We ran CHGNet 0.3.0 (machine-learned potential) on B1-molybdenum mononitride (Fm-3m, No. 225) and found that its average volume per atom is 10.3 Å³/atom. When MoN (P63mc) is measured, the volume is 10.01 Å³/atom (diffraction).
When LiAgSiSSe2 (P21) is calculated with DFT-r2SCAN, the average volume per atom is 22.5 Å³/atom.
When carbon dioxide-III (under an applied pressure of 2 GPa) is calculated with PET-OMat-S+D3(BJ) (machine-learned potential), the average volume per atom is 12.9 Å³/atom. As measured, CO2 (Pa-3) at ambient pressure has a volume of 14.82 Å³/atom (150 K, diffraction).
When rhombohedral Y2SSe2 (R3m, No. 160) is calculated with HSE06+D3(BJ), the me* is 0.63 m_e.